Simulation summary

* AgIn3As2S2 (P-4m2): r2SCAN with spin-orbit coupling spin splitting at the valence edge in r2SCAN 0.000 meV, linear coefficient of the valence edge's spin splitting in r2SCAN 0.25 eV Å, share of Rashba's pattern in the valence edge's spins in r2SCAN 0.00 %, spin splitting at the conduction edge in r2SCAN 0.000 meV, linear coefficient of the conduction edge's spin splitting in r2SCAN 0.30 eV Å
* ZrOsP (P-62m): DFT-r2SCAN density 11.27 g/cm³, energy above competing phases 27 meV/atom, cohesive energy 6.72 eV/atom, states at Fermi level 0.67 per eV per atom
* beta-brass (CuZn) (Pm-3m), (210) surface: DFT-r2SCAN surface energy 1.54 J/m2
* CaCuSb (P63/mmc): r2SCAN+rVV10 volume 23.0 Å³/atom [experiment: volume = 23.29 Å³/atom (diffraction)]
* Co3Al (Fm-3m): DFT-r2SCAN largest atomic moment 2.10 μB, magnetisation 1.26 T, size of the spin polarisation at Fermi level 58 %, lead of parallel spins over the best other order 93 meV per magnetic atom
* Ba3Hf2Se7 (I4/mmm): r2SCAN+rVV10 bulk modulus 59 GPa
* LaNi5Ge3 (Cmcm), interstitial B: DFT-r2SCAN binding energy of one added B atom -1.02 eV, volume that one added B atom takes up 7.6 Å³, change of the cell's net moment with one B atom added 0.00 μB
* HgWO4 (C2/c): DFT-r2SCAN magnetic moment 0.00 μB/atom
* Zr8C2N3 (C2/m), (201) surface: DFT-r2SCAN surface energy 2.17 J/m2
* RbLuSe2 (R-3m): DFT-r2SCAN formation energy -1.96 eV/atom
* TiS3 (titanium trisulphide) (P21/m): r2SCAN+rVV10 formation energy -1.17 eV/atom
* La2BiTe (I41/amd): DFT-PBEsol magnetic moment 0.00 μB/atom
* antiperovskite Y3SnC, (310) slab: r2SCAN+rVV10 surface energy 1.50 J/m2
* LuScO3 (lutetium scandium oxide) (Ibca): r2SCAN+rVV10 formation energy -3.90 eV/atom
* 1T-zirconium(IV) selenide (P-3m1): r2SCAN+D4 exfoliation energy 14.3 meV/Å², exfoliation energy without the dispersion term 4.85 meV/Å²
* Zn2V4O9 (C2/c): r2SCAN+U bulk modulus 102 GPa